First-principles data

BEEF-vdW run on Co3YB2 (space group P6/mmm, #191) finished: longitudinal sound speed cl = 7.12 km/s, vT = 4.13 km/s, Debye temperature (ΘD) = 612 K; vs measured: Debye temperature = 573 K (calorimetric, specific heat)
r²SCAN run on Al20V2La (space group Fd-3m, #227) finished: longitudinal sound speed cl = 7.40 km/s, vT = 4.41 km/s, Debye temperature (ΘD) = 570 K; vs measured: Debye temperature = 430 K (CeCr2Al20-type cubic, powder, calorimetric, heat capacity)